Calculated properties

* GaNi2Ru (Fm-3m), pressure: 12 GPa: PET-OMat-S (machine-learned potential) V/N 11.8 Å3/atom
* MoWTe4 (P-6m2), +1.6% (0001) biaxial strain: LDA V/N 24.4 Å3/atom
* B1 ZrN: r2SCAN V/N 12.0 Å3/atom [experimental value: volume = 11.99 Å³/atom (diffraction)]
* Cu6Na3K3As4 (Cm), -1.5% (001) biaxial strain: PBEsol V/N 21.3 Å3/atom
* BiNaS2 (R-3m): PBE+D3(BJ) V/N 23.2 Å3/atom
* NbNaOH3 (P-1), pressure: 6 GPa: PET-MAD-S 1.6 (machine-learned potential) V/N 9.6 Å3/atom
* InAgTe2 (R3m), -1.6% (11-20) biaxial strain: PET-OMAD-S (machine-learned potential) V/N 26.2 Å3/atom [experimental value: unstrained InAgTe2 (I-42d): volume = 33.02 Å³/atom (diffraction)]
* CsCl-type AlRu: PBEsol V/N 13.2 Å3/atom [experimental value: volume = 13.39 Å³/atom (diffraction)]
* GeC7 (P-43m), -1% biaxial strain in the (001) plane: PBE V/N 7.1 Å3/atom
* Cu2Li (P-3m1): PBE V/N 12.6 Å3/atom
* GaInPAs (R3m): MACE-MPA-0 (machine-learned potential) V/N 25.3 Å3/atom
* In3AlSb3As (Pm), +2.4% uniaxial strain along [010]: MACE-MPA-0 (machine-learned potential) V/N 32.9 Å3/atom
* CuPt-ordered In2PAs, -1% (0001) biaxial strain: GFN1-xTB (tight binding) V/N 26.9 Å3/atom
* Pt3Cs2S2Se2 (Fmm2), -1.5% [100] uniaxial strain: PBEsol V/N 27.4 Å3/atom
* B2NP (R3m), +2% (0001) biaxial strain: GFN1-xTB (tight binding) V/N 9.3 Å3/atom
* SiGe (Pm): LDA V/N 21.1 Å3/atom
* Ga2NbSc (Pmmm): PBEsol V/N 16.8 Å3/atom
* Ge7Si (Pmm2), -3% (100) biaxial strain: PBE V/N 22.6 Å3/atom
* Mo3WS5Se3 (Pm), +3% [010] uniaxial strain: PET-OMat-S+D3(BJ) (machine-learned potential) V/N 18.7 Å3/atom
* ZnMg7O8 (P2/m), pressure: 4.5 GPa: SevenNet-0 (machine-learned potential) V/N 9.4 Å3/atom
* NiPdSi2 (P21/m): PBEsol V/N 13.2 Å3/atom
* Zr2Hf2N3 (R3m), -0.75% (10-10) biaxial strain: PET-OMAD-S (machine-learned potential) V/N 13.1 Å3/atom
* PdNiGeSi (Pmn21): SevenNet-0 (machine-learned potential) (remark: doubtful: it relaxed to a cell whose proportions differ from the given one's by over 8%) V/N 14.3 Å3/atom
* NbTaSb2 (Imm2), +0.8% (100) biaxial strain: PET-OMAD-S (machine-learned potential) V/N 20.9 Å3/atom